Simulation summary

crystal  symmetry  case  theory  remark  computed energy gap [eV]  measured
InGaSe2  I4cm  -  r²SCAN+rVV10  -  0.00  -
lutetium orthoniobate (LuNbO4)  P-4m2  -  HSE06  -  3.04  -
HfZrVTe6  P3m1  -  PBEsol  -  0.00  -
As2 Ga3 In1 Sb2  P3m1  +0.8% biaxial strain parallel to (0001)  HSEsol  -  0.00  -
lithium hexafluorophosphate (LiPF6)  R-3  -  PBE  -  7.96  -
Cs1 I3 Tl1  Pm-3m  -  PBE  -  0.00  -
ordered Ge0.3Si0.7  R3m  -  HSE06  -  1.09  Ge0.3Si0.7 (alloy, amorphous): optical gap 1.55 eV (film, hydrogenated (a-Si1-xGex:H), glow discharge)
ordered W0.5Mo0.5N  P3m1  P3m1 site ordering, fraction of unlike pairs = 6%  optB88-vdW  -  0.00  -
BiGa2N3  P3m1  -  PBE0@PBE  doubtful: the step to a band edge, which was taken from another method's bands, may not hold here  1.11  -
lutetium trifluoride (LuF3)  Pm-3m  using the ScF3 cell parameters  AM05  -  5.89  -
Ge2 W1 Zr1  Pmmn  using the ZrTiGe2 cell parameters  PBEsol  -  0.00  -
ordered Sn0.0625Ge0.0625Si0.875  P-42m  -  GFN1-xTB (tight binding)  doubtful: the gap is so narrow that the bands may be crossed or inverted  0.06  -
wurtzite SiGe  P63mc  +3.6% biaxial strain in the (0001) plane, other dimensions held  LDA  doubtful: the gap is so narrow that the bands may be crossed or inverted  0.02  Si0.5Ge0.5 (alloy, amorphous): optical gap 1.43 eV (film, hydrogenated a-Si,Ge:H, about 50 at.% Ge, magnetron sputtered, Tauc plot)
Ge6 Si3 Sn5  R3m  -0.5% biaxial strain parallel to (0001)  PBEsol  -  0.00  -
Cd1 Mn1 S2  Cm  under uniaxial strain of -1.6% in the [010] direction  PBEsol  -  1.22  unstrained Mn0.5Cd0.5S (alloy): optical gap 2.24 eV (powder, direct-gap plot, (αhν)^2, diffuse reflectance Tauc plot)
Ga2 O6 Sc1 Y1  R3  using the YScAl2O6 cell parameters  mBJ  -  5.86  -
Pd4GeSi3  Pm  +3.6% biaxial strain in the (001) plane, other dimensions held  WC  -  0.00  -
lithium bismuthate (LiBiO3)  R-3c  +2% biaxial strain parallel to (0001)  mBJ  -  1.03  unstrained LiBiO3 (Pccn): band gap 1.63 eV
In1 O3 Sc1  R32  +3% biaxial strain parallel to (0001), zero out-of-plane strain  mBJ  -  4.39  -
Br4 Cl4 Hf1 Zr1  P2  uniaxial ε_[100] = +3%, ε_⊥ = 0  HSE06@PBE  -  4.37  -
B2 N1 Sb1  P3m1  2 GPa  r²SCAN+rVV10  -  0.00  -
As1 Ca1 I1 Mg1  Pmm2  +3% biaxial strain parallel to (001)  HSE06@PBE  -  1.80  -
w-boron nitride  P63mc  under uniaxial strain of -3% in the [0001] direction  PBEsol+D3(BJ)  -  5.09  unstrained BN (phase not stated): band gap 6.4 eV (300 K, indirect)
Al2 Ga1 N4 Sc1  Pm  -  PBE  -  2.85  -
B1 silver(I) bromide  -  -  HSE06  -  2.02  band gap 2.5 eV (powder, UV-vis diffuse reflectance)
Ge2 Mg1 O5 Pb1  P3m1  using the MgGe2SnO5 cell parameters  r²SCAN+rVV10  doubtful: the gap is so narrow that the bands may be crossed or inverted  0.02  -
ordered Al0.875Ga0.125As  Pm  -  PBE+D4  -  1.48  -
ordered Sn0.25Si0.75O2  C2  +2% biaxial strain parallel to (001)  PBE  -  3.39  -
Al5 N6 Y1  R32  -  PBE0  -  4.02  -
Nb4 P7 Ta3  C2/m  -  PBE  -  0.00  -
Al1 Au1 Ga1  F-43m  +3% biaxial strain parallel to (001)  PBEsol  -  0.00  -
Ca1 O6 Pb1 Zr2  P4/mmm  -  HSE06@PBE  -  4.32  -